MACE-MPA-0 (machine-learned potential) predicts that the strontium lead ruthenium oxide SrPbRu₂O₆ [I-42m] (+0.8% biaxial strain in the (100) plane) has a volume per atom of 12.8 Å³/atom.
PBEsol gives MgK₂F₂Cl₂ [I4/mmm] a volume per atom of 23.0 Å³/atom.
PBEsol gives ordered Hf₀.₅Zr₀.₅GeO₄ [I-4] (+1.5% biaxial strain in the (001) plane) a volume per atom of 10.5 Å³/atom.
MEAM (force field) gives hcp iron (+0.5% biaxial strain in the (0001) plane) a volume per atom of 11.8 Å³/atom. In experiments on unstrained Fe (Im-3m), the volume is 11.76 Å³/atom (298 K, diffraction).
LDA gives the magnesium zinc sulfide MgZn₂S₃ [P3m1] a volume per atom of 19.5 Å³/atom.
PBE predicts that intermetallic NiPt₂ [Fm-3m] has a volume per atom of 16.0 Å³/atom.
PET-MAD-S 1.6 (machine-learned potential) predicts that AlIn₂PAs₂ [Cm] (+1.6% uniaxial strain along [010]) has a volume per atom of 25.7 Å³/atom.
PET-OMat-S (machine-learned potential) predicts that chromatite (calcium chromate) (+0.75% biaxial strain in the (001) plane) has a volume per atom of 14.3 Å³/atom. When unstrained CaCrO4 (I41/amd) is measured, the volume is 13.89 Å³/atom (diffraction).
WC gives PbBaN₂C₂S₂Cl₂ [Pm] a volume per atom of 21.3 Å³/atom.
r2SCAN gives the tantalum niobium nitride TaNb₂N₃ [Pmn2₁] (+0.8% biaxial strain in the (001) plane) a volume per atom of 11.0 Å³/atom.
rigid-ion Morse (force field) gives ordered Ge₀.₅Si₀.₅O₂ [P6₃mc] (at 20 GPa) a volume per atom of 16.6 Å³/atom.
CHGNet 0.3.0+D3(BJ) (machine-learned potential) gives ordered Mo₀.₇₅W₀.₂₅S₂ [Pmm2] (-0.8% biaxial strain in the (010) plane) a volume per atom of 17.4 Å³/atom.